According to r2SCAN+rVV10, ZnRa2P2 [Ibam] has a density of 6.37 g cm⁻³, an energy above the convex hull of competing phases of -47 meV atom⁻¹ and an atomisation energy per atom of 3.41 eV atom⁻¹. According to r²SCAN, LiSiBO4 [R3] has a density of 2.82 g cm⁻³, an energy above the convex hull of competing phases of 28 meV atom⁻¹ and an atomisation energy per atom of 6.14 eV atom⁻¹. According to HSE, BeB2C2 [Cc] has a net magnetization of 0.0 μ_B/atom. According to r²SCAN, Al8Fe4Sc [I4/mmm] has a net magnetization of 0.5 μ_B/atom. At the r²SCAN level, Be5Mn9Si13 [I4mm] (remark: the magnetic order is undecided) shows a maximum local magnetic moment of 0.17 μ_B, an abs(P(EF)) of 59 % and a min(E_non-FM) − EFM of 2 meV per magnetic atom. According to r2SCAN+U, Mn3Sr2BaO9 [P4/mmm] has a cell volume per atom of 11 Å^3/atom. At the r2SCAN+U level, Ag2CoF7 [P-1] shows a density of 3.81 g cm⁻³ and an energy above the convex hull of competing phases of 59 meV atom⁻¹. According to r²SCAN, Mn2SbO6 [P42/mnm] has a maximum local magnetic moment of 3.01 μ_B, a spontaneous magnetization of 0.87 T, an abs(P(EF)) of 100 % and a min(E_non-FM) − EFM of 27.9 meV per magnetic atom. At the r2SCAN+rVV10 level, Sc2BaSe4 [Cmcm] shows a heat of formation of -2.1 eV atom⁻¹. At the r2SCAN+rVV10 level, cubic Co3O4 shows a cell volume per atom of 9 Å^3/atom. In experiments on it, the volume is 9.43 Å³/atom (301 K, diffraction). At the DD-r2SCANH with spin-orbit coupling level, rocksalt AgBr [Fm-3m] shows a calculated band gap Eg of 2.5 eV. In experiments on AgBr (Fm-3m), the band gap is 2.5 eV (powder, UV-vis diffuse reflectance). At the r²SCAN level, Mo4Sr3O13 [I4/mmm] shows a cell volume per atom of 13 Å^3/atom.